First-principles data

## W$_{3}$MoO$_{12}$ in #107, at 9 GPa
r2SCAN results
cell volume per atom: 13.4 Å³ per atom

## CaAg2Sn2 in I4/mmm
PBEsol results
cell volume per atom: 23.8 Å³ per atom

## Pt$_{2}$Si$_{3}$ in #164
PBEsol results
cell volume per atom: 15.8 Å³ per atom

## Pb$_{2}$CdSnSe$_{4}$ in #166
r2SCAN+SOC results
cell volume per atom: 27.1 Å³ per atom

## PbHg$_{4}$S$_{5}$ in #139
PET-OMat-S (machine-learned potential) results
cell volume per atom: 22.8 Å³ per atom

## W$_{2}$CrSe$_{4}$Te$_{2}$ in #156, at 2 GPa
rev-vdW-DF2 results
cell volume per atom: 21.3 Å³ per atom

## Pd$_{2}$Pt$_{7}$AuAg in #8, -0.5% biaxial strain in the (010) plane
MACE-MPA-0 (machine-learned potential) results
cell volume per atom: 15.8 Å³ per atom

## Pb$_{2}$SnS$_{3}$ in #139
r2SCAN results
cell volume per atom: 26.0 Å³ per atom

## CuSiSbS in #160
r2SCAN results
cell volume per atom: 21.9 Å³ per atom

## B$_{6}$P$_{3}$NSb$_{2}$ in #156
r2SCAN results
cell volume per atom: 12.9 Å³ per atom

## beta-SrGeP$_{2}$O$_{8}$
vdW-DF2 results
cell volume per atom: 13.0 Å³ per atom
observed: SrGeP2O8 (C2/c): volume = 12.17 Å³/atom (293 K, diffraction)

## Mg$_{2}$PtPd$_{3}$ in #65
HSE12s results
cell volume per atom: 15.4 Å³ per atom